crystal, symmetry, case, experiment, method, remark, result
Sr2Y, I4/mmm, lattice parameters set to Sr2Ca values, -, HISS, -, calculated electronic band gap 0.0 eV
MgSe2Zn, R3m, (0001)-plane biaxial strain: -1.5%, -, r2SCAN, -, (0001) out-of-plane strain 1.056 %
Hg3K3Rb3Se2Te, Imm2, -, -, r2SCAN, -, heat of formation -0.9 eV per atom
alpha-PbO, P4/nmm, +1.5% biaxial strain in the (110) plane, "PbO (P4/nmm): band gap = 1.94 eV (an indirect gap, at 300 K, by optical absorption, on a single crystal)", B3PW91, -, calculated electronic band gap 2.5 eV
C5NNb2Ta4, Cm, -, -, r2SCAN, -, electronic density of states near the Fermi level (within about 0.4 eV) 0.656 states/eV per atom; max. Γ phonon freq. (computed cell) 584.7 cm⁻¹; mixing energy relative to Ta2NbN3 and Ta2NbC3 in the Amm2 structure -4.486 meV per atom
CrF5Rb2, P4/mmm, -, -, HSE03, -, total magnetic moment per atom 0.0 μB/atom
Cu3Ta, P63/mmc, -, -, PBEsol, -, electronic density of states near the Fermi level (within about 0.2 eV) 0.812 states/eV per atom
BGaP2, P3m1, -, -, MN15-L, -, average electron effective mass 0.38 m0
Bi3SbSSeTe4, Cm, -, -, HSE06+D3(BJ), -, calculated electronic band gap 1.1 eV
FeB-type TiSi, Pnma, -0.8% biaxial strain in the (100) plane, -, r2SCAN, -, electronic density of states near the Fermi level (within about 0.2 eV) 0.275 states/eV per atom; total energy per atom referenced to zero strain 1.847 meV per atom; average in-plane stress (tensile positive) -2.501 GPa
Cd4SSeTe2, Cm, -, -, Stillinger-Weber (force field), -, cell volume per atom 30 Å³/atom
PRbZn, P63/mmc, -, -, r2SCANh, -, calculated electronic band gap 1.6 eV
Au3GaLa2, Pmm2, -, -, PBEsol, without LO-TO splitting, highest optical phonon frequency at Γ 198 cm⁻¹
Ga3Al3TeSe2S3, P31m, +2% biaxial strain in the (0001) plane, -, rVV10, -, cell volume per atom 26 Å³/atom
Mg4Se5Zn, I4/m, -, -, PBEsol0, -, calculated electronic band gap 2.6 eV
NiPSe, P3m1, -, -, LDA, without LO-TO splitting, highest optical phonon frequency at Γ 322 cm⁻¹